First-principles data

δ-TaN (Fm3̄m, no. 225); r2SCAN meta-GGA; density 15.16 g/cm³; mean distance to the nearest neighbour 2.202 Å; lattice constant a 4.404 Å; mean distance from the Ta site to its 6 nearest neighbours 2.202 Å [experimental value: density 15.6 g/cm³ (δ, fcc), a = 4.358 Å (powder)]
AlCdInO₄ (R3m, no. 160); r2SCAN meta-GGA; density 6.176 g/cm³; mean distance to the nearest neighbour 1.993 Å; lattice constant a 3.317 Å; lattice constant c 26.94 Å; mean distance from the Al site to its 5 nearest neighbours 1.894 Å
ReAl₆ (Cmcm, no. 63); GGA-PBEsol; density 5.139 g/cm³; mean distance to the nearest neighbour 2.572 Å; lattice constant a 7.584 Å; lattice constant b 6.576 Å; lattice constant c 9.021 Å; mean distance from the Re site to its 10 nearest neighbours 2.608 Å [experimental value: density 5.1 g/cm³ (X-ray)]
ScGa₂AlO₆ (R3, no. 146), R3 ordering, 50% unlike pairs; GGA-PBE; density 5.040 g/cm³; mean distance to the nearest neighbour 1.939 Å; lattice constant a 5.074 Å; lattice constant c 27.25 Å
Zn₃SSe₂ (Immm, no. 71); GGA-PBEsol; density 6.125 g/cm³; mean distance to the nearest neighbour 2.550 Å; lattice constant a 3.647 Å; lattice constant b 5.198 Å; lattice constant c 11.05 Å; mean distance from the Zn site to its 6 nearest neighbours 2.595 Å
LaGa₃B₄O₁₂ (R32, no. 155); GGA-PBE; density 4.722 g/cm³; mean distance to the nearest neighbour 1.521 Å; lattice constant a 9.620 Å; lattice constant c 7.677 Å; mean distance from the Ga site to its 6 nearest neighbours 2.014 Å
CaF2-type CoSi₂, ε_biax = +1.2% in the (001) plane; GGA-PBE; density 4.926 g/cm³; mean distance to the nearest neighbour 2.327 Å; shortest distance from Si to its first shell of neighbours 2.327 Å; longest distance from Si to its first shell of neighbours 2.327 Å; strain normal to the (001) plane -1.482 % [experimental value: unstrained CoSi2 (cubic, Fm-3m): density 4.954 g/cm³]
D022 VAl₃; GGA-PBE; density 3.717 g/cm³; mean distance to the nearest neighbour 2.663 Å; lattice constant a 3.766 Å; lattice constant c 8.310 Å; mean distance from the V site to its 12 nearest neighbours 2.757 Å [experimental value: a = 3.78, c = 8.321 Å (D022)]
CsFe₂SiAs (I4mm, no. 107), (100)-layered antiferromagnetic order; GGA-PBEsol; density 5.219 g/cm³; mean distance to the nearest neighbour 2.534 Å
SnCuO2 (P4mm), at 3 GPa; PBE+D3(BJ); density 6.441 g/cm³; mean distance to the nearest neighbour 2.034 Å; mean distance from the Cu site to its 4 nearest neighbours 1.959 Å
Rb2NaBiCl6 (P4/mmm); GGA-PBE; density 2.996 g/cm³; mean distance to the nearest neighbour 2.850 Å; lattice constant a 5.468 Å; lattice constant c 11.41 Å; mean distance from the Na site to its 6 nearest neighbours 2.834 Å
bcc V; GGA-PBE; density 6.277 g/cm³; mean distance to the nearest neighbour 2.597 Å; lattice constant a 2.998 Å; mean distance from the V site to its 8 nearest neighbours 2.597 Å [experimental value: density 6110 kg/m³, or 6.11 g/cm³ (cubic, 298 K), a = 3.024 Å (bcc)]
K₂TaVO₆ (P4/mmm, no. 123); r2SCAN meta-GGA; density 5.656 g/cm³; mean distance to the nearest neighbour 2.079 Å; lattice constant a 3.919 Å; lattice constant c 7.763 Å; mean distance from the V site to its 6 nearest neighbours 1.929 Å
Nd₃Tl (Pm3̄m, no. 221); GGA-PBE; density 8.520 g/cm³; mean distance to the nearest neighbour 3.528 Å; lattice constant a 4.989 Å; mean distance from the Nd site to its 12 nearest neighbours 3.528 Å [experimental value: a = 4.922 Å (diffraction)]
W₃TaS₅Se₃ (P3m1, no. 156); rev-vdW-DF2; density 8.114 g/cm³; mean distance to the nearest neighbour 2.475 Å; lattice constant a 3.254 Å; lattice constant c 25.21 Å; mean distance from the Ta site to its 6 nearest neighbours 2.514 Å
InSb (P6̄m2, no. 187); GGA-PBEsol; density 7.556 g/cm³; mean distance to the nearest neighbour 3.303 Å; lattice constant a 3.303 Å; lattice constant c 5.503 Å; mean distance from the In site to its 12 nearest neighbours 3.325 Å [experimental value: InSb (F-43m): density 5.79 g/cm³ (single crystal, 298 K)]
WReS4 (P-6m2); rev-vdW-DF2; density 7.737 g/cm³; mean distance to the nearest neighbour 2.410 Å; lattice constant a 3.181 Å; lattice constant c 12.20 Å; mean distance from the S site to its 3 nearest neighbours 2.410 Å
Ti₂CSi (R3̄m, no. 166); GGA-PBEsol; density 4.428 g/cm³; mean distance to the nearest neighbour 2.247 Å; lattice constant a 3.024 Å; lattice constant c 19.30 Å; mean distance from the Ti site to its 3 nearest neighbours 2.098 Å
B2 PdIn, uniaxial [001] strain of -1.5%; GGA-PBEsol; density 10.73 g/cm³; mean distance to the nearest neighbour 2.812 Å; shortest distance from Pd to its first shell of neighbours 2.812 Å; longest distance from Pd to its first shell of neighbours 2.812 Å; mean transverse strain 0.676 %
CuZn₂O₃ (P3m1, no. 156); r2SCAN meta-GGA; density 5.741 g/cm³; mean distance to the nearest neighbour 1.959 Å; lattice constant a 3.214 Å; lattice constant c 15.66 Å; mean distance from the Cu site to its 4 nearest neighbours 1.958 Å
stannite-type Cu₂MnSnS₄; GGA-PBEsol; density 4.521 g/cm³; mean distance to the nearest neighbour 2.311 Å; lattice constant a 5.427 Å; lattice constant c 10.70 Å; mean distance from the S site to its 4 nearest neighbours 2.341 Å [experimental value: density 4.343 g/cm³ (tetragonal, X-ray density), a = 5.548 Å (tetragonal)]
SnSiC2 (Pmm2); rev-vdW-DF2; density 4.768 g/cm³; mean distance to the nearest neighbour 1.860 Å; lattice constant a 2.637 Å; lattice constant b 3.057 Å; lattice constant c 7.379 Å; mean distance from the Sn site to its 4 nearest neighbours 2.529 Å
LaGdO₂Se (P3m1, no. 156); GGA-PBE; density 6.905 g/cm³; mean distance to the nearest neighbour 2.489 Å; lattice constant a 4.008 Å; lattice constant c 7.039 Å; mean distance from the Se site to its 12 nearest neighbours 3.298 Å
rock-salt ZrC (Fm-3m); GGA-PBEsol; density 6.726 g/cm³; mean distance to the nearest neighbour 2.336 Å; lattice constant a 4.671 Å; mean distance from the Zr site to its 6 nearest neighbours 2.336 Å [experimental value: density 6.7 g/cm³ (theoretical density), a = 4.685 Å]